Computed values

crystal  symmetry  functional  remark  computed E$_{g}$ [eV]  measured
AgKSe  #194  HSEsol  -  0.98  -
PtCs$_{2}$Te$_{2}$  #71  DFT-PBE  -  0.90  -
Cu$_{2}$Co$_{15}$Y$_{2}$  #12  DFT-r2SCAN  -  0.00  -
Na2P3  Fmmm  r²SCAN+rVV10  -  0.40  -
Rb3ZrBBr10  R3m  DFT-r2SCAN  -  3.07  -
MoUCa$_{2}$O$_{6}$  #14  r²SCAN+U  -  1.85  -
zinc-blende InN  -  DFT-HSE06  -  0.47  band gap = 0.61 eV (zincblende, direct)
VMgTlO$_{4}$  #159  DFT-HSE06  -  4.84  -
CoH$_{3}$AsO$_{6}$  #4  r²SCAN+rVV10  -  0.94  -
K2NaAlH5  Amm2  DFT-HSE06  -  0.90  -
Nb$_{2}$SnO$_{6}$  #15  DFT-HSE06  -  2.45  band gap = 2.4 eV
K2NiF4-type HfSr$_{2}$O$_{4}$  -  PBE0  -  6.02  -
Pr$_{10}$Si$_{6}$O$_{20}$CN$_{6}$  #1  DFT-HSE06  4f levels left out  4.56  -
KAcTc2O6  Fm-3m  r²SCAN+rVV10  -  1.48  -
α-PdCl$_{2}$  -  HSE06 with spin-orbit coupling  -  2.28  -
Be$_{4}$Si$_{2}$O$_{9}$H$_{2}$  #44  DD-r²SCANH  -  9.52  -